[r2SCAN+rVV10] chlorosodalite (Na4Al3Si3O12Cl): density = 2.33 g/cm3, ΔE vs. competing phases = -14 meV atom⁻¹, cohesive energy of the solid = 5.80 eV per atom [measured: density = 2.27 g/cm³ (sodalite, mean specific gravity of gem material)]
[the Wannier-Mott model (on r2SCAN's masses and permittivity)] RbMgSF [#186]: Wannier-Mott exciton binding energy = 0.453 eV, exciton Bohr radius (Wannier-Mott model) = 5.6 angstrom
[DFT (r2SCAN)] W(PO4)N [#99]: ΔE vs. competing phases = 33 meV atom⁻¹
[DD-RSH-CAM with spin-orbit coupling] Na2GeTeO6 [#146]: calculated electronic band gap = 7.29 eV
[HSE06+D3] aluminum tin arsenide (Al2SnAs2) [#62]: E_form = -0.34 eV per atom
[G0W0@HSE06 with spin-orbit coupling] indium gallium sulfide (InGaS3) [#160], start: HSE06: calculated electronic band gap = 2.45 eV [measured: InGaS3 (P61): band gap = 2.73 eV (imaging spectroscopic ellipsometry)]
[r2SCAN+rVV10] Nb2BN [#63]: net spin moment = 0.00 μ_B/atom
[r2SCAN+D4] LiAlTe2 [P3m1]: net spin moment = 0.00 μ_B/atom
[DFT (r2SCAN)] YMgAl [P-62m]: resistivity ρ at 300 K = 35.7 μΩ cm
[DFT (r2SCAN)] samarium gold arsenide (SmAuAs2) [#129], element: Au: mean Au 4f7/2 core-level shift due to screening = 0.17 eV
[DFT (r2SCAN)] SnF3 [R-3]: density = 4.28 g/cm3, ΔE vs. competing phases = 29 meV atom⁻¹, cohesive energy of the solid = 4.05 eV per atom
[DFT (PBEsol)] Y-Zr compound YZr2 [#191]: net spin moment = 0.00 μ_B/atom
[hybrid DFT (HSE06)] K2Ti(BO3)2 [#166]: ε∞ = 3.24, min ω_opt(Γ) = 82 cm^-1, highest zone-centre phonon wavenumber with the longitudinal-optical (LO) correction = 1412 cm^-1
[DFT (r2SCAN)] La3Pd4Si4 [Immm]: Fermi velocity (RMS average) = 3.63 10⁵ m/s
[DFT (r2SCAN)] Cr2AlC MAX phase [#194]: density = 5.27 g/cm3, ΔE vs. competing phases = -14 meV atom⁻¹, cohesive energy of the solid = 4.68 eV per atom, electronic density of states at the Fermi level N(EF) = 0.43 per eV per atom [measured: density = 5.24 g/cm³ (211 MAX phase)]
[DFT (PBEsol)] Mg-Cu-In compound MgCuIn [#194], wavelength: 250, thickness: 10: CIE b* = 1, C* (CIE L*C*h) = 1, solar absorptance αs (flat surface) = 22 %, light transmittance τv of a layer of thickness 10 nm under daylight illumination = 14 %, width of the hyperbolic energy window = 0.00 eV, difference in reflectivity between polarization directions at a wavelength of 250 nm = 2 points
[DFT (r2SCAN)] calcium hafnium platinum arsenide (CaHfPt2As2) [#194]: density = 10.71 g/cm3, ΔE vs. competing phases = 65 meV atom⁻¹, cohesive energy of the solid = 5.36 eV per atom, electronic density of states at the Fermi level N(EF) = 0.38 per eV per atom
[r2SCAN+rVV10] alpha-cristobalite SiO2 [#92]: net spin moment = 0.00 μ_B/atom
[hybrid DFT (HSE06)] rhodium niobium oxide (RhNbO4) [#109]: calculated smallest direct gap = 2.52 eV
[r2SCAN+rVV10] scandium aluminum nitride (Sc2AlN) [#194]: density = 3.39 g/cm3, ΔE vs. competing phases = 121 meV atom⁻¹, cohesive energy of the solid = 5.52 eV per atom, electronic density of states at the Fermi level N(EF) = 0.54 per eV per atom
[a fit to the RPA's screening (on r2SCAN's bands)] CsCaICl2 [#63]: range-separation parameter of the model dielectric function = 1.23 Å⁻¹
[DFT (r2SCAN)] YNiAsO [#129]: Allen-Dynes logarithmic average frequency ωln calculated with the r2SCAN functional = 11.6 meV, r2SCAN London penetration depth λL in the clean limit = 61 nm, clean-limit coherence length (r2SCAN) = 208 nm, superconducting gap variation over the Fermi surface (r2SCAN) = 31 %, electron–phonon coupling constant times mean square phonon energy in r2SCAN = 173 meV²
[DFT (r2SCAN)] potassium gold oxide (K4Au2O) [#139]: volume = 32.0 Å³ per atom
[DFT (PBEsol)] hafnium tantalum tin boride (Hf3TaSn2B4) [#156]: calculated electronic band gap = 0.00 eV